First-principles data

formula	space group	case	theory	remark	result	lab value
In7AlP8	F-43m	(110) surface	r²SCAN	-	surface energy 0.75 J/m2	-
Ba2SrPd	Immm, orthorhombic	(013) surface	r²SCAN	-	surface energy 0.39 J/m2	-
Sr3Cu2Sc2O5S2	I4/mmm, tetragonal	-	r²SCAN	-	shear modulus of elasticity 50 GPa; Young's modulus E 128 GPa	-
orthorhombic LaInO3	Pnma, orthorhombic	-	r²SCAN, at 300 K with vibrations	-	phonon-corrected volume V at 300 K from the r2SCAN meta-GGA 14.22 Å^3/atom	volume 13.97 Å³/atom (295 K, diffraction)
Ba7Cr(O2)8	Cm, monoclinic	-	PBE0	-	ΔHf -1.76 eV atom⁻¹	-
Ba4HfO6	R-3c, rhombohedral	-	the study of doping limits (r²SCAN, against HSE06's band edges)	-	EC − EF at the n-type doping limit 0.56 eV	-
Bi4Se3S3	Pmc21, orthorhombic	-	r²SCAN+rVV10	-	mass density 7.30 g/cm³; formation energy with respect to competing phases 11 meV per atom; cohesive energy of the solid 3.19 eV atom⁻¹	-
RuIr2Te6	C2/m, monoclinic	-	RPBE	−2.17 eV on another face	E_ads(O) − E_ads(OOH) (RPBE) -1.83 eV	-
DyPdCu4	F-43m, cubic	(211) surface	r²SCAN	-	surface energy 1.62 J/m2	-
ZnHfF6	Fm-3m, cubic	-	r²SCAN+rVV10	-	volume 16.1 Å^3/atom	-
YMg16Al12	I-43m, cubic	-	r²SCAN	-	mass density 2.32 g/cm³; formation energy with respect to competing phases 5 meV per atom; cohesive energy of the solid 2.65 eV atom⁻¹; electronic density of states at the Fermi level N(EF) 0.39 per eV per atom	-
perovskite ErVO3	-	-	r²SCAN	-	shear modulus of elasticity 95 GPa; Young's modulus E 247 GPa	-
TbCoSi2	Cmcm, orthorhombic	-	r²SCAN	-	volume 16.1 Å^3/atom	volume 16.27 Å³/atom (diffraction)
Ti5V	Amm2, orthorhombic	(100) surface	r²SCAN	on the Ti side of (100), next to Ti	r²SCAN barrier height Eb for dissociative chemisorption of gaseous CH4 0.357 eV; r2SCAN activation energy for dissociation of adsorbed CH4 0.48 eV; DFT-r2SCAN transition-state energy for bond cleavage in CH4 0.36 eV; EFS(CH4 dissociation, adjacent fragments, r²SCAN) -1.65 eV	-
Ca3Si2O7	P21/c, monoclinic	chromium-for-silicon substitution	r²SCAN, against HSE06's band edges	-	position of the defect's donor level below E_CBM 3.80 eV; acceptor level above the VBM 4.63 eV; depth of the defect's deepest level from the nearer band edge 2.37 eV	-
CrW17Se36	P-6m2, hexagonal	-	HSE06+D3	-	calculated energy band gap 0.82 eV	-
Ba3Sc4O9	R-3m, rhombohedral	-	r²SCAN	without LO-TO splitting	ω_max(Γ) 728 cm⁻¹	-
SrMg3Ag2	P6/mmm, hexagonal	-	r²SCAN+rVV10	-	weighted surface energy of the Wulff shape 0.91 J/m2; area fraction of the dominant facet family in the Wulff shape 26 %; equilibrium morphology flatness 1; particle elongation (Gibbs–Wulff construction) 1.08; Wadell sphericity of the Wulff polyhedron 0.98; formation energy of a 5 nm nanoparticle -0.026 eV atom⁻¹	-
YCrSbO6	P-31c, trigonal	-	r²SCAN+U	-	mass density 5.42 g/cm³; formation energy with respect to competing phases 51 meV per atom	-
ferroelectric orthorhombic ZrO2	-	arsenic-for-oxygen substitution	r²SCAN, against HSE06's band edges	-	peak emission energy Eem of the defect 2.42 eV; classical capture barrier height in the configuration coordinate diagram 1.81 eV	-
CTGS (Ca3Ga3TaSi2O14)	-	-	r²SCAN	-	shear modulus of elasticity 41 GPa; Young's modulus E 110 GPa	-
Sc4As2O	I4/mmm	(103) surface	r²SCAN+rVV10	-	work function 2.89 eV	-
Ba3Pt4Sb4	Immm, orthorhombic	(112) surface	r²SCAN+rVV10	-	surface energy 0.88 J/m2	-
K2SnTe3	Cmce, orthorhombic	-	HSE	-	volume 37.3 Å^3/atom	volume 36.01 Å³/atom (170 K, diffraction)
HfZr7	Immm, orthorhombic	-	r²SCAN	-	magnetization M 0.00 Bohr magnetons per atom	-
Mn5Si3-type Ti5Si3	-	-	a learned potential, quasi-harmonic to first order, on a structure that the potential relaxed and DFT didn't	-	direction-averaged linear CTE at 300 K (MLIP) 8.0 10⁻⁶/K; linear thermal expansivity α averaged over 300–1000 K with a machine-learned force field 8.8 10⁻⁶/K; MLIP-predicted mode-averaged Gruneisen parameter at T = 300 K 1.45; αV KT (300 K, ML potential) 3.38 MPa/K; αa(300 K) from a machine-learned interatomic potential 5.5 10⁻⁶/K; linear thermal expansivity parallel to b at T = 300 K (machine-learned force field) 5.5 10⁻⁶/K	linear thermal expansion coefficient 11 10⁻⁶/K (298 K), linear thermal expansion coefficient 5.98 10⁻⁶/K (polycrystal, in the basal plane, 298 to 873 K, high-temperature X-ray diffraction)
ScMo2O6	P21/c, monoclinic	-	r²SCAN	-	bulk modulus 225 GPa	-
BaNdGaO4	P212121	-	HSE06 with spin-orbit coupling where it matters, at 300 K	without spin-orbit coupling	n-type DOS effective mass md* at the HSE06 level 0.52 m0	-
C4O2S4	P21/c, monoclinic	interstitial lithium	the study of a defect in DD-RSH-CAM (with r²SCAN+rVV10's lattice and size correction)	-	EC − ED (DD-RSH-CAM) 1.56 eV; acceptor charge transition level (CTL) of the defect above EV in DD-RSH-CAM 3.29 eV; DD-RSH-CAM depth of the defect's deepest level from the nearer band edge 1.56 eV	-
CaCuSeF	P4/nmm, tetragonal	(102) surface	r²SCAN	-	electron affinity at the semilocal level 2.27 eV; semilocal ionization energy 4.09 eV	-
Ba3Ga4O9	R-3m, rhombohedral	-	HSE	-	calculated energy band gap 3.81 eV	-
312 MAX phase Hf3SnC2	-	(10-12) surface	r²SCAN	-	work function 3.68 eV	-